Simulation summary

- Rb<sub>3</sub>Nb<sub>2</sub>S<sub>11</sub> (space group C2/c): PBEsol (remark: without LO-TO splitting) ω<sub>max</sub>(Γ) 519 cm-1
- Fe<sub>5</sub>Ni<sub>6</sub>Ga (space group C2/m): r2SCAN density of states within about 0.4 eV of the Fermi energy 0.589 states/eV per atom, DOS spin polarization near E<sub>F</sub> -49.90 %, largest atomic spin magnetic moment 3.050 Bohr magnetons
- Ta2Co2Al (space group P4/mbm), +3% biaxial strain in the (001) plane, other dimensions held: LDA mean in-plane stress (negative in compression) 13.10 GPa
- Cd3PbS2Te2 (space group R3m): r²SCAN+rVV10 calculated lowest direct bandgap 0.662 eV
- BaCdAsF (space group P4/nmm): LDA atomic volume 21.9 Å³/atom
- BF<sub>2</sub> (space group P2<sub>1</sub>/c), at 0.5 GPa: HSE06+D3 atomic volume 13.1 Å³/atom [experimental value: BF2 (P21/c) at ambient pressure: volume 14.07 Å³/atom (diffraction)]
- C14 TaCo<sub>2</sub>, +0.5% biaxial strain in the (0001) plane: PBEsol calculated bandgap 0.00 eV
- Zr<sub>2</sub>V<sub>2</sub>S<sub>7</sub>Se (space group Cm): MACE-MPA-0 (machine-learned potential) E<sub>f</sub> -1.09 eV/atom
- AgCu<sub>4</sub>NiSn<sub>2</sub> (space group Pmm2), -3% uniaxial strain along [010]: MS1 calculated bandgap 0.00 eV
- Sr<sub>3</sub>RuFe<sub>2</sub>O<sub>9</sub> (space group P-3m1), +1% biaxial strain in the (11-20) plane: PBEsol atomic volume 11.5 Å³/atom
- B<sub>7</sub>N<sub>4</sub>P<sub>3</sub> (space group I-4m2), +1% uniaxial strain along [100]: GFN1-xTB (tight binding) calculated bandgap 1.82 eV
- BaAg<sub>2</sub>As<sub>2</sub> (space group I4/mmm), -0.8% uniaxial strain along [001]: optB88-vdW atomic volume 23.8 Å³/atom [experimental value: unstrained BaAg2As2 (I4/mmm): volume 23.02 Å³/atom (295 K, diffraction)]
- Ni<sub>2</sub>B<sub>3</sub> (space group P6<sub>3</sub>/mmc): HSE06 atomic volume 8.2 Å³/atom
- HfCoAl5 (space group P4/mmm): BEEF-vdW E<sub>f</sub> -0.43 eV/atom
- CdMg<sub>2</sub>ZnS<sub>4</sub> (space group P3m1): LDA E<sub>f</sub> -1.14 eV/atom
- chalcopyrite AgAlTe<sub>2</sub>, at 4.5 GPa: r2SCAN calculated lowest direct bandgap 2.032 eV [experimental value: AgAlTe2 (I-42d) at ambient pressure: band gap 2.35 eV]
- CrTaNbN<sub>3</sub> (space group P3m1): PET-OMat-S (machine-learned potential) Voigt–Reuss–Hill shear modulus 104.2 GPa, VRH Young's modulus 276.7 GPa, elastic constant C<sub>11</sub> 432.0 GPa, elastic constant C<sub>12</sub> 183.4 GPa, elastic constant C<sub>13</sub> 218.3 GPa, elastic constant C<sub>33</sub> 314.9 GPa
- ZrTiIr (space group Imma), +1% biaxial strain in the (001) plane: r2SCAN maximum first-shell Ir–neighbour separation r<sub>max</sub> 3.193 angstrom, lattice strain perpendicular to the (001) planes -0.959 %
- Cu<sub>2</sub>O (space group Pn-3m): DD-r²SCANH calculated bandgap 1.80 eV [experimental value: band gap 2.17 eV (300 K, direct)]
- Fe<sub>5</sub>Pt<sub>4</sub>Pd (space group Pmmm), at 8 GPa: r²SCAN-L density of states within about 0.2 eV of the Fermi energy 0.567 states/eV per atom, DOS spin polarization near E<sub>F</sub> -42.33 %, largest atomic spin magnetic moment 2.911 Bohr magnetons
- L12 TiPd3 (space group Pm-3m), -2.4% biaxial strain in the (111) plane: HSE06 (remark: without LO-TO splitting) ω<sub>max</sub>(Γ) 256 cm-1
- AgInTe<sub>2</sub> (space group P2<sub>1</sub>): HLE17 hole eff. mass (directional harmonic avg.) 0.292 mₑ, median optical transition energy 3.428 eV
- VCrRh<sub>10</sub> (space group Imm2): r2SCAN density of states within about 0.4 eV of the Fermi energy 1.089 states/eV per atom
- In<sub>3</sub>GaBi<sub>4</sub> (space group R-3m): r2SCAN density of states within about 0.2 eV of the Fermi energy 0.616 states/eV per atom